According to MACE-MPA-0 (machine-learned potential), the (110) surface plane of rubidium gold oxide (RbAuO) in I4/mmm (film 20.9 angstroms in thickness) has a surface energy γ of 0.18 J m-2. At the HSE06@PBE level, the (001) surface plane of magnesia (MgO) in Fm-3m (film 8.5 angstroms in thickness) shows an IP of 6.53 eV. Measurements on MgO (Fm-3m) find an ionisation energy of 6.7 eV (MIES). According to GGA-PBEsol, the N_{O} defect (next to 2 Mg and 3 Zn) in ordered Mg0.5Zn0.5O in Amm2 (doped at 1 in 16, biaxially strained by -0.5% in the (10-10) plane) has a calculated max. energy gap near E_F of 1.206 eV and a calculated highest occupied to lowest unoccupied eigenvalue gap of 0.000 eV. When Mg0.5Zn0.5O (alloy) is measured, the band gap is 4.5 eV (film, metastable solid solution). At the PBE+D3 level, the (10-10) surface plane of lithium-intercalated graphite (LiC6) (film 7.5 angstroms in thickness) (remark: doubtful: it includes the strain energy of another functional's geometry) shows a surface energy γ of 4.02 J m-2. At the revPBE level, the (110) surface plane of chalcopyrite copper gallium disulfide (film 3.8 angstroms in thickness) shows a CBM depth below vacuum of 3.48 eV. At the revPBE+D3(BJ) level, Sn3Se5S in R3 shows a calculated electronic band gap of 0.52 eV. In experiments on Sn3Se5S (alloy, P-3m1), the optical gap is 1.41 eV (300 K, piezoreflectance). According to HSE06@PBE, the V_{O}[0] defect (site 1 of 3) in ordered Sn0.75Ge0.25O2 in Immm (supercell size: 24 atoms) has a calculated max. energy gap near E_F of 1.714 eV and a calculated highest occupied to lowest unoccupied eigenvalue gap of 1.714 eV. According to rVV10, a sheet of TiSnSe4 in P2/m (4 layers) has an electronic density of states near the Fermi level (within about 0.2 eV) of 0.340 states/eV per atom. According to r2SCAN+SOC, Al substituting for Si in WGeSi in I4mm (1 in 9) has an electronic density of states near the Fermi level (within about 0.4 eV) of 0.185 states/eV per atom. According to GGA-PBEsol, the (110) surface plane of fcc aluminum (film 12.8 angstroms in thickness) has a calculated electronic band gap of 0.00 eV. As measured, bulk Al (Fm-3m) has a band gap of 0 eV (a metal, no gap). According to GGA-PBEsol, the Ge_{Si}[0] defect (site 1 of 2) in SnGeSi2O8 in Cmm2 (24-atom cell, μ_i = μ_i(pure element)) (remark: doubtful) has a defect formation enthalpy ΔH_f of 2.94 eV. At the PBE+D3(BJ) level, the Cu_{i}[0] defect in chalcopyrite copper aluminium diselenide in I-42d (32-atom cell, μ_i = μ_i(pure element)) (remark: doubtful: it includes the strain energy of another functional's geometry) shows a defect formation enthalpy ΔH_f of 2.71 eV.